Calculated properties

At the HSE06 level, Al5 Mo1 Rh2 (space group Cm) shows a theoretical band gap of 0.00 eV. According to WC, ZnCd3S4 (space group Pm) has a theoretical band gap of 1.10 eV. At the HSE06 level, ordered Mg$_{0.5}$Cd$_{0.5}$Ag (space group P4/mmm) shows a theoretical band gap of 0.00 eV. At the SCAN+rVV10 level, MgMnIn4Se8 (space group R3m) (remark: not the ground state) shows a theoretical band gap of 0.00 eV. According to rVV10, C2Cl16Si6 (space group P-1) (at 1.5 GPa) has a theoretical band gap of 4.16 eV. According to HSE06, Hg2GeSiAs4 (space group I-42m) (on the lattice of Hg2SnSiAs4) has a theoretical band gap of 0.00 eV. At the r²SCAN+rVV10 level, PbZnSSe (space group R3m) (at 2 GPa) shows a theoretical band gap of 0.38 eV. According to HSE06, Co1 Hf3 Sb2 Ti3 (space group P-62m) has a theoretical band gap of 0.00 eV. At the r2SCAN level, Cs1 H1 (space group Pm-3m) (+3% biaxial strain parallel to (111)) shows a theoretical band gap of 3.06 eV. Experimentally, Cs1 H1 (Fm-3m) has a band gap of 4.4 eV (at zero pressure). According to r²SCAN+D4, C11H13ClN2O (space group P-1) (+1.5% uniaxial strain along [100], other dimensions held) has a theoretical band gap of 3.36 eV. According to PBEsol, Li2EuGeS4 (space group I-42m) has a theoretical band gap of 0.00 eV. Measurements on Li2EuGeS4 (I-42m) find a band gap of 2.54 eV. At the M06-SX level, naquite (FeSi) (+1.5% strain applied along the [110] axis) (remark: doubtful: the k-points may have missed a band edge, or a crossing of bands) shows a theoretical band gap of 2.12 eV. In the lab, unstrained FeSi (B20 (ε), P213) shows a band gap of 0.05 eV.